Calculated properties

CHGNet 0.3.0+D3(BJ) (machine-learned potential) run on C6H4Br2O2Se (space group Pc) (remark: without LO-TO splitting) finished: highest phonon wavenumber at q = 0 (without LO–TO splitting) = 3036 cm^-1
PBEsol run on Cd1 In5 Pd2 (space group Amm2) finished: volume per atom = 21 A^3/atom
PBEsol run on Ge2 Pb2 S1 Se3 (space group Cmmm) finished: volume per atom = 25 A^3/atom
PBEsol run on Nb1 U2 (space group P6/mmm) finished: calculated bandgap energy = 0.0 eV
r2SCAN run on Pt2PdCo3 (space group P3m1) finished: transverse sound velocity vt of the polycrystalline aggregate = 2.446 km/s, Debye temperature (elastic) = 344.4 K
PET-OMat-S (machine-learned potential) run on As3 Nb2 Ta1 (space group Immm), at 3 GPa finished: volume per atom = 18 A^3/atom
PBEsol run on O1 P1 Se1 (space group I4/mmm) finished: lowest optical phonon frequency at Γ (imaginary shown as negative) = -392.9 cm^-1
BLYP run on Cr1 Fe3 (space group P4/mmm) (remark: doubtful) finished: ΔHf = 0.1 eV/atom
PBEsol run on Bi2 Ni8 P1 (space group Immm) finished: volume per atom = 13 A^3/atom
rev-vdW-DF2 run on platinum ditelluride (space group P6_3/mmc) finished: average DOS within approximately ±0.2 eV of the Fermi level = 0.463 states/eV per atom, total energy relative to the octahedrally coordinated 1T polytype = 265.3 meV/atom
r2SCAN+SOC run on Ba5 Cd8 La2 Sr1 (space group I4/mmm), on the lattice of Ba5SrLa2In8 finished: average DOS within approximately ±0.4 eV of the Fermi level = 0.844 states/eV per atom
HISS+SOC run on C7H5P (space group Pc) finished: calculated bandgap energy = 3.7 eV
HSE12s run on Pd1 Ru1 Ti6 (space group Pm-3) finished: calculated bandgap energy = 0.0 eV
r2SCAN run on Co4 Fe1 Mn2 Ni5 (space group Pmm2) finished: net magnetic moment μ = 1.7 Bohr magnetons per atom
r2SCAN+D3(BJ) run on Bi1 C2 Cl4 N3 (space group Cmcm) finished: volume per atom = 20 A^3/atom
HSE06 run on Sc2PdSi2 (space group C2/m), -1.2% uniaxial strain along [001] (remark: doubtful: the average over energy may be far from the value at the Fermi level itself, and can even change the other way) finished: average DOS within approximately ±0.2 eV of the Fermi level = 0.521 states/eV per atom
SevenNet-0 (machine-learned potential) run on Rb2BaZn2S4 (space group C2/m) finished: volume per atom = 29 A^3/atom
r2SCAN+D3(BJ) run on Se5 Ta2 (space group Pmmn), -3% biaxial strain in the (001) plane, other dimensions held finished: CBM effective mass = 0.29 mₑ
PET-MAD-S 1.6+D3(BJ) (machine-learned potential) run on urea phase IV (CH4N2O), at 1 GPa finished: volume per atom = 8 A^3/atom
PET-OMAD-S (machine-learned potential) run on Ge3 Ti4 V1 (space group I4/mcm) finished: lowest optical phonon frequency at Γ (imaginary shown as negative) = 104.4 cm^-1
PET-MAD-S 1.6 (machine-learned potential) run on Cr10 W1 (space group C2/m), +0.5% biaxial strain in the (010) plane finished: volume per atom = 12 A^3/atom
PBEsol run on indium(II) sulfide (space group Pnnm), +4.5% shear strain between [010] and [001] finished: calculated minimum direct energy gap = 1.463 eV; vs measured: unstrained InS (Pnnm): smallest direct gap 2.45 eV (single crystal, 290 K, electroreflectance)
r2SCAN run on Cu1 In2 Sb1 Se2 (space group I-4m2), on the lattice of CuIn2AsSe2 finished: nearest-neighbor distance averaged over all atoms = 2.516 Å, average nearest-neighbor distance at the 4-coordinate Sb site = 2.717 Å
PBEsol run on Au3NbS3Se (space group R3m) finished: Debye temperature (elastic) = 196.2 K